## HfSi2O6 [C222], +1.8% shear strain between [100] and [010]
LDA results
remark: doubtful
hole effective mass m_h* harmonically averaged over directions: 1.892 m0

## 3C-silicon carbide [F-43m], (110) in-plane biaxial strain of +3%, no out-of-plane cell relaxation
PBE+D4 results
calculated band gap E_g: 1.26 eV
measured: unstrained SiC (3C, F-43m): band gap = 2.2 eV (298 K)

## GaAsP₂, atomically thin sheet, -0.75% uniaxial strain along the shortest lattice vector
PBEsol results
remark: doubtful
IP: 5.34 eV

## Ni2In-type Mn₂Sn, -0.5% [1-100] uniaxial strain
PBE results
total magnetic moment per atom: 2.00 μB/atom
measured: unstrained Mn2Sn (P63/mmc): saturation moment per atom = 0.9 μB

## ordered GeS₀.₅Se₀.₅ [P4/mmm]
PBEsol results
formation enthalpy: -0.26 eV/atom

## defect chalcopyrite HgAl₂Se₄ [I-4], (110) plane strained biaxially by -1.5%
MACE-MPA-0 (machine-learned potential) results
volume: 26.5 Å³ per atom
measured: unstrained HgAl2Se4 (I-4): volume = 24.99 Å³/atom (diffraction)

## CoCu₃ [Pmmm]
r2SCAN results
mean density of states in a window of roughly ±0.2 eV centred on E_F: 0.488 states/eV per atom
average Fermi velocity: 4.756 10⁵ m/s
spin polarisation in the vicinity of the Fermi level: -43.67 %
largest atomic spin magnetic moment: 1.877 μB

## In₂GaAlO₆ [Cm]
HSE06@PBE results
calculated band gap E_g: 2.83 eV